- SrAg2Al2 [I4/mmm]: WC V/N 22.0 Å3/atom
- In1 Pd1 Pt1 [C2/m]: r2SCAN+SOC V/N 16.6 Å3/atom
- Sc7InO12 [Pm]: vdW-DF2 V/N 11.4 Å3/atom
- Co1 Mo3 [C2/m]: DFT-PBEsol V/N 14.2 Å3/atom
- Fe1 Mn2 Sn1 [F-43m]: DFT-PBEsol (remark: doubtful) V/N 13.0 Å3/atom
- ordered CuScS0.5Te1.5 [C2], +1% isotropic strain within the (100) plane: DFT (LDA) V/N 22.1 Å3/atom
- In1 Te1 [Fm-3m]: PET-OMAD-S (machine-learned potential) V/N 29.0 Å3/atom [lab value: volume = 29.22 Å³/atom (diffraction)]
- Ni2 Y1 Zn3 [P6/mmm]: SOGGA V/N 14.7 Å3/atom
- Zr3NiO [Cmcm]: PET-OMAD-S (machine-learned potential) V/N 15.6 Å3/atom
- Ba2ZrGeO6 [Fm-3m]: rigid-ion Morse (force field) V/N 13.2 Å3/atom
- BaAu2 [P6/mmm]: DFT-r2SCAN V/N 28.4 Å3/atom [lab value: volume = 27.44 Å³/atom (diffraction)]
- Ba1 Ge1 Mg1 [Pnma]: DFT-PBEsol V/N 27.3 Å3/atom [lab value: Ba1 Ge1 Mg1 (P4/nmm): volume = 28.42 Å³/atom (diffraction)]
- β-MoSi2: PET-OMAD-S (machine-learned potential) V/N 13.2 Å3/atom [lab value: MoSi2 (I4/mmm): volume = 13.42 Å³/atom (diffraction)]
- Lu1 Pb1 [Cmcm]: r2SCAN+SOC V/N 27.2 Å3/atom
- Li3 Lu2 Sc1 Se6 [P-31m]: DFT-r2SCAN V/N 21.8 Å3/atom
- Y3 Zn1 [P4/mmm]: MS2 V/N 27.7 Å3/atom
- Cu1 Zn2 [P4/nmm]: HISS V/N 13.6 Å3/atom
- Ca1 Ni2 Ti1 [P4/mmm]: MACE-MPA-0 (machine-learned potential) V/N 16.8 Å3/atom
- Ba1 F6 Th1 [Fm-3m]: DFT-r2SCAN V/N 28.3 Å3/atom
- As1 Ge1 K1 [P63mc]: DFT-r2SCAN V/N 27.2 Å3/atom
- Ba3Sc2Cu2O5S2 [I4/mmm], -0.75% uniaxial strain along [001]: r2SCAN+D3(BJ)-ATM V/N 16.4 Å3/atom
- Ni2 Pd1 Pt1 Si2 [P4mm], -0.8% [001] uniaxial strain: DFT-r2SCAN V/N 12.6 Å3/atom
- Ta3 W5 [Pmm2]: DFT-PBEsol V/N 16.6 Å3/atom
- Ag2O [P42/mnm]: DFT (LDA) V/N 14.6 Å3/atom [lab value: Ag2O (Pn-3m): volume = 17.98 Å³/atom (diffraction)]
- ZnAg3 [Pmmm]: OFR2 V/N 16.1 Å3/atom
- Ba3 La1 O4 [C2/m]: DFT-PBEsol V/N 19.3 Å3/atom
- ordered Ba0.5Ca0.5AgTeF [P4mm], at 3 GPa: PET-OMat-S (machine-learned potential) V/N 22.2 Å3/atom
- Al1 Pd1 Zr1 [P63/mmc]: DFT-PBEsol V/N 17.3 Å3/atom
- ordered Mg0.2Hg0.8Se0.4Te0.6 [R3m]: HISS V/N 32.0 Å3/atom
- In1 Mg2 Ta1 [P4/mmm]: DFT-HSE06 V/N 19.4 Å3/atom
- Al2 In1 N3 [P3m1], +0.75% isotropic strain within the (10-10) plane: DFT-r2SCAN V/N 12.2 Å3/atom
- ZrTiNi2Ge4 [P4mm], at 5 GPa: DFT (LDA) V/N 14.1 Å3/atom